First-principles data

Al4Ru2Ti3Sc3 (space group I4/mmm) (+4.5% shear deformation between [100] and [001]) was studied in HISS, where its computed band gap equals 0.00 eV. CaCoCu2O4 (space group P4/mmm) was studied in r2SCAN meta-GGA, where its computed band gap equals 0.00 eV. GaIrCaSi (space group R3m) (lattice parameters set to CaIrGaAl values) was studied in r2SCAN meta-GGA, where its computed band gap equals 0.00 eV. SnMoS4 (space group Cm) was studied in rVV10, where its computed band gap equals 0.00 eV. Within GW (G₀W₀@r2SCAN), LaSeF (space group R-3m) is found to have a computed band gap of 3.37 eV. Experimentally, LaSeF (P4/nmm) has a band gap of 2.3 eV (powder, diffuse reflectance). Within HSE12s, GaSr2O4 (space group I4/mmm) is found to have a computed band gap of 0.00 eV. Within r2SCAN meta-GGA, CsNaCrCl6 (space group P312) (on the lattice of CsNaMoCl6) (remark: doubtful: the run may have ended in a false, metastable or unconverged electronic or spin state) is found to have a computed band gap of 0.00 eV. WPt3Zn2 (space group P4/mmm) was studied in r2SCAN+D3(BJ)-ATM, where its computed band gap equals 0.00 eV.